First-principles data

* Ti2Ru7 (Fmmm), +0.5% uniaxial strain along [001]: HSE06 atomic volume 14.4 Å3/atom
* ZrTa5C3Ge3 (P3m1): PBEsol atomic volume 16.9 Å3/atom
* NaAg2YCl6 (#146): MACE-MPA-0 (machine-learned potential) atomic volume 26.4 Å3/atom
* Zr3Si5C8 (#156): PBEsol atomic volume 12.4 Å3/atom
* InGa3P2Sb2 (#119): r2SCAN atomic volume 25.9 Å3/atom
* Pd2AuGa (#131): PET-OMat-S (machine-learned potential) atomic volume 15.9 Å3/atom
* In7GaP5Sb3 (R3m), +0.75% biaxial strain in the (0001) plane: HSE06 atomic volume 28.6 Å3/atom
* Ca5In (#12): BEEF-vdW atomic volume 38.3 Å3/atom
* KHBr2 (#166): r2SCAN+D3(BJ) atomic volume 35.0 Å3/atom
* Sr4ZnSi3 (#25): r2SCAN atomic volume 28.8 Å3/atom
* Co3Pt (#139), -4.5% uniaxial deformation along [001]: MACE-MPA-0 (machine-learned potential) atomic volume 12.2 Å3/atom
* Zr3In2Ga (#123), -0.75% uniaxial deformation along [100]: PET-OMat-S (machine-learned potential) atomic volume 21.0 Å3/atom
* Ca2BiInS5 (#36): PET-OMat-S (machine-learned potential) atomic volume 24.0 Å3/atom
* C4H10 (#14), -1.2% isotropic strain within the (001) plane: HSE06+D3 (remark: doubtful: two programs disagree under rVV10) atomic volume 7.6 Å3/atom
* halite (sodium chloride), +1.5% isotropic strain within the (110) plane: LDA atomic volume 21.1 Å3/atom [experimental value: unstrained NaCl (Fm-3m): volume 22.43 Å³/atom (diffraction)]
* CuAl6 (#12), at 15 GPa: PBEsol atomic volume 13.6 Å3/atom